Calculated properties

When As4Se3 (space group Pnma) is calculated with HSE06+D3, the theoretical least direct gap is 1.76 eV, the theoretical band gap with spin-orbit coupling is 1.73 eV, the density is 4.96 g/cm³ and the energy above competing phases is 55 meV/atom. We ran HSE06 on Mg₄TeSe₃ (space group P-43m, #215) and found that its theoretical least direct gap is 3.02 eV. We ran HSE06 on tetragonal double perovskite Sr₂CdWO₆ (space group I4/m, #87) and found that its theoretical least direct gap is 4.72 eV, its theoretical band gap with spin-orbit coupling is 4.64 eV, its density is 6.92 g/cm³ and its energy above competing phases is 19 meV/atom. We ran HSE06 on MgZrCl₆ (space group P-31c, #163) and found that its theoretical least direct gap is 4.88 eV and its theoretical band gap with spin-orbit coupling is 4.83 eV. When Bi₃TaO₇ (space group C222₁, #20) is calculated with HSE06, the theoretical least direct gap is 3.54 eV, the theoretical band gap with spin-orbit coupling is 3.03 eV, the density is 9.36 g/cm³ and the energy above competing phases is 25 meV/atom. Experimentally, Bi3TaO7 (phase not stated) has a density of 9.327 g/cm³ (from XRD lattice parameters). When CuCdAlTe₃ (space group Cm, #8) is calculated with HSE06, the theoretical least direct gap is 1.47 eV, the theoretical band gap with spin-orbit coupling is 1.32 eV, the density is 5.40 g/cm³ and the energy above competing phases is 19 meV/atom. When Pr₂Te₄O₁₁ (space group C2/c, #15) is calculated with HSE06 (remark: 4f levels left out), the theoretical least direct gap is 4.93 eV. We ran HSE06 on Sr₇Ag₈Cr(AsO₄)₈ (space group P1, #1) and found that its theoretical least direct gap is 2.19 eV, its density is 5.20 g/cm³ and its energy above competing phases is 43 meV/atom. We ran HSEsol on CdZn₂Te₃ (space group Cc, #9) and found that its theoretical least direct gap is 1.94 eV, its theoretical band gap with spin-orbit coupling is 1.63 eV, its density is 5.81 g/cm³ and its energy above competing phases is 5 meV/atom. We ran r2SCAN+rVV10 on wurtzite cadmium telluride and found that its theoretical least direct gap is 1.21 eV. When CdTe (P63mc) is measured, the band gap is 1.47 eV (film, UV-Vis absorption). We ran HSE06 on KCd(NO₂)₃ (space group R3, #146) and found that its theoretical least direct gap is 4.08 eV. When FeGaO₄ (space group P2₁/c, #14) is calculated with HSE06, the theoretical least direct gap is 1.13 eV. We ran HSE06 on 2H-tungsten diselenide and found that its theoretical least direct gap is 2.04 eV. Measurements on it find a smallest direct gap of 1.73 eV (2H). We ran HSE06 on SrLaMgTaO₆ (space group P2₁, #4) and found that its theoretical least direct gap is 5.91 eV and its theoretical band gap with spin-orbit coupling is 5.83 eV. When Ca4P2O (space group I4/mmm) is calculated with HSE06, the theoretical least direct gap is 2.30 eV. When cubic Pb₂MgTeO₆ is calculated with HSE06, the theoretical least direct gap is 4.21 eV and the theoretical band gap with spin-orbit coupling is 3.82 eV.